Calculated properties

Measurements on CrI2 (Cmc21) find an ordered moment of 2.95 μB (for Cr, 8 K, time-of-flight neutron powder diffraction). At the HSE06+D3 level, orthorhombic chromium(II) iodide (Cmc2_1) shows a polycrystalline shear modulus in the Voigt-Reuss-Hill approximation of 7.06 GPa, a VRH-averaged elastic modulus E of 17.74 GPa, a maximum site-projected spin moment of 3.788 Bohr magnetons and a Hill-averaged Poisson ratio of 0.257.

At the PET-OMAD-S (machine-learned potential) level, β-MoGe2 (I4/mmm) shows a polycrystalline shear modulus in the Voigt-Reuss-Hill approximation of 126.2 GPa, a VRH-averaged elastic modulus E of 303.1 GPa, a C11 of 305.0 GPa, a C12 of 105.8 GPa, a C13 of 84.40 GPa and a C33 of 365.0 GPa.